DFT results

trigonal ordered Si0.5Ge0.5 [P-3m1, No. 164], +1.2% biaxial strain in the (0001) plane | DFT (PBEsol) | lattice constant a: 3.963 Å | lattice constant c: 12.87 Å | density: 3.822 g/cm³ | mean distance to the nearest neighbour: 2.402 Å | shortest distance from Ge to its first shell of neighbours: 2.422 Å | longest distance from Ge to its first shell of neighbours: 2.470 Å
NiPd [P4/nmm] | PET-OMat-S (machine-learned potential) | formation energy: 0.0 eV/atom
MgFeClBr3, 2D form | WC | density of states within about 0.2 eV of the Fermi level: 0.692 states/eV per atom | spin polarisation near the Fermi level: -100 % | largest spin moment on one atom: 3.539 μB
GeSSe [Imma] | DFT (PBEsol) (remark: doubtful: it includes the strain energy of another functional's geometry) | formation energy: -0.2 eV/atom
tetragonal Sr2HfZrO6 [P4/mmm, No. 123] | DFT (PBEsol) (remark: without LO-TO splitting) | highest zone-center phonon: 794 cm-1
cubic perovskite BaZrO3, at 1.5 GPa | DFT (PBE) (remark: without LO-TO splitting) | highest zone-center phonon: 487 cm-1 [measured: BaZrO3 (cubic perovskite, Pm-3m) at ambient pressure: highest zone-centre phonon = 520 cm⁻¹ (ceramic, IR spectroscopy)]
orthorhombic Co5Pd [Amm2, No. 38], +1.5% biaxial strain in the (001) plane | DFT (PBEsol) | volume: 11 Å³/atom
hexagonal PtPb [P63/mmc, No. 194], on the lattice of PtSn | r2SCAN meta-GGA | density of states within about 0.2 eV of the Fermi level: 0.408 states/eV per atom | mean Fermi velocity: 9.183 10⁵ m/s
Zr5Al2C3 [R-3m], -1.6% biaxial strain in the (11-20) plane | r²SCAN+D3(BJ) | density of states within about 0.2 eV of the Fermi level: 0.264 states/eV per atom
cubic TaC | DFT (PBE) | density of states within about 0.2 eV of the Fermi level: 0.315 states/eV per atom | mean Fermi velocity: 9.613 10⁵ m/s
Ta2O5 [Cmmm], +3% uniaxial strain along [100], other dimensions held | PET-OMAD-S (machine-learned potential) (remark: without LO-TO splitting) | highest zone-center phonon: 778 cm-1
Ga2BP3 [Imm2] | PET-MAD-S 1.6 (machine-learned potential) | formation energy: -0.4 eV/atom
Ba3HfTi2O9 [Pmm2], +1.6% uniaxial strain along [010] | r2SCAN meta-GGA | longest distance from O to its first shell of neighbours: 2.140 Å | mean transverse strain: -0.441 %
tetragonal KNi2Se2 [I4/mmm, No. 139], +2.4% biaxial strain in the (001) plane | DFT (PBEsol) | strain normal to the (001) plane: -3.322 %
orthorhombic ordered Mg0.75Zn0.25O [Cmmm, No. 65] | DFT (PBEsol) | shear modulus (Hill average): 107.0 GPa | Young's modulus (Hill average): 264.5 GPa | energy relative to the Pm-3m structure: 1.52 meV/atom
WMoO6 [P4/n] | DFT (PBEsol) | calculated smallest direct gap: 0.813 eV
B1 HfC, -1% biaxial strain in the (001) plane | DFT (PBEsol) | volume: 12 Å³/atom
wurtzite CdSe [P63mc, No. 186] | r2SCAN meta-GGA | shear modulus (Hill average): 14.94 GPa | Young's modulus (Hill average): 40.88 GPa | elastic constant C11: 72.63 GPa | elastic constant C12: 44.34 GPa | elastic constant C13: 37.41 GPa [measured: shear modulus = 15.3 GPa, Young's modulus = 50 GPa, C11 = 74.9 GPa (wurtzite, single crystal, 298 K, adiabatic), C12 = 45.2 GPa (hexagonal, point group 6mm, single crystal), C13 = 39.3 GPa (at room temperature, on a single crystal)]
rhombohedral ordered Ge0.2Si0.8 [R3m, No. 160], +2% biaxial strain in the (10-10) plane | HSE06 hybrid DFT | calculated band gap: 0.9 eV [measured: Ge0.2Si0.8 (alloy, amorphous): optical gap = 1.62 eV (film, hydrogenated (a-Si1-xGex:H), glow discharge)]
LuScTaNbO8 [P2], +3% biaxial strain in the (010) plane | DFT (PBEsol) | lattice constant a: 5.059 Å | lattice constant b: 5.519 Å | lattice constant c: 5.301 Å | density: 6.983 g/cm³ | mean distance to the nearest neighbour: 1.979 Å | shortest distance from Lu to its first shell of neighbours: 2.178 Å
MnVAs2Br2 [Pm] | SevenNet-0 (machine-learned potential) (remark: doubtful: it relaxed to a cell whose proportions differ from the given one's by over 8%) | shear modulus (Hill average): 23.74 GPa | Young's modulus (Hill average): 58.86 GPa
HfWTi2O8 [Cmm2] | DFT (PBEsol) | formation energy: -2.9 eV/atom
berlinite AlPO4 [P3121, No. 152], +2.4% shear strain between [1-100] and [11-20] | DFT (PBE) | mean distance to the nearest neighbour: 1.574 Å | shortest distance from P to its first shell of neighbours: 1.538 Å | longest distance from P to its first shell of neighbours: 1.540 Å
hexagonal Y2O3 [P-3m1, No. 164] | PW91 | volume: 14 Å³/atom [measured: Y2O3 (Ia-3): volume = 15.07 Å³/atom (298 K, diffraction)]